We ran HSE06 on an isolated sheet of WS2 (tungsten(IV) sulfide) and found that its computed electronic band gap is 2.3 eV. When Mg5Ag [R32, No. 155] is calculated with PBEsol, the E_form is -0.1 eV per atom. We ran LDA on AuScZn2 [Fm-3m, No. 225] and found that its cell volume per atom is 15 Å³/atom. When Sr2TiFeO6 [Fm-3m, No. 225] (+3% uniaxial strain along [110]) is calculated with PET-OMat-S (machine-learned potential), the total energy per atom referenced to zero strain is 6.705 meV atom⁻¹ and the uniaxial stress (tension positive) is 5.997 GPa. When Mg2SnGeO6 [Cm, No. 8] (-1.5% biaxial strain in the (100) plane) is calculated with rigid-ion Morse (force field), the total energy per atom referenced to zero strain is 3.443 meV atom⁻¹ and the direction-averaged in-plane stress σip (positive for tension) is -3.119 GPa. We ran MS2 on AlPO4 (aluminium orthophosphate) [P21, No. 4] (remark: doubtful: it includes the strain energy of another functional's geometry) and found that its E − E(I-4) is 5.49 meV atom⁻¹. Experiment gives YAl2Ge2 (P-3m1) a volume of 20.52 Å³/atom (diffraction). We ran PBE on YAl2Ge2 [P-3m1, No. 164] and found that its cell volume per atom is 21 Å³/atom. When Ca3HgO4 [P4/mmm] is calculated with r2SCAN+rVV10, the computed electronic band gap is 0.5 eV. Measurements on PbTiO3 (Pm-3m) find a C11 of 234 GPa (cubic paraelectric, 783 K) and a C44 of 62 GPa (cubic paraelectric, 783 K). Measurements on PbTiO3 (P4mm) find a Young's modulus of 81 GPa (298 K). We ran PW91 on cubic lead(II) titanate [Pm-3m, No. 221] and found that its G_VRH is 91.98 GPa, its Hill-averaged Young's modulus is 234.8 GPa, its elastic stiffness c11 is 286.7 GPa, its elastic stiffness c12 is 119.3 GPa and its elastic stiffness c44 is 97.96 GPa. We ran PBEsol on CaHfPd7Hg3 [Pm] (on the lattice of CaHfCu7Hg3) and found that its ⟨dNN⟩ is 2.640 angstrom and its mean first-shell distance at the Pd site is 2.749 angstrom. When HgBa2Ca2Zn3O8 [P4/mmm] (+1.6% uniaxial strain along [100], other dimensions held) is calculated with PBE, the computed electronic band gap is 0.0 eV. We ran vdW-DF-cx on 1T-hafnium(IV) selenide [P-3m1, No. 164] and found that its cell volume per atom is 24 Å³/atom.